Calculated properties

compound	space group	case	method	volume [Å³/atom]	expt.
Cd3Sn2Se3Te2	R-3m, #166	-	r2SCAN	26.8	-
C8H10N14O4	P-1, #2	(001)-plane biaxial strain: +2%	r2SCAN+D3(BJ)	9.9	unstrained C8H10N14O4 (P-1): volume 9.96 Å³/atom (150 K, diffraction)
Po2As2Se	R-3m	-	PET-MAD-S 1.6+D3(BJ) (machine-learned potential)	27.3	-
HgCd2MgTe4	P3m1, #156	-	LDA	32.6	-
BeCd3Te4	R3m, #160	-	r2SCAN	32.1	-
Ga7Pd2Y3	R-3m, #166	-	MACE-MPA-0 (machine-learned potential)	18.7	-
Mo2TaSi3C6	P3m1, #156	-	r2SCAN	11.8	-
AuMo4GeC2	P-6m2, #187	under uniaxial strain of -1.6% in the [11-20] direction	HSE06	13.3	-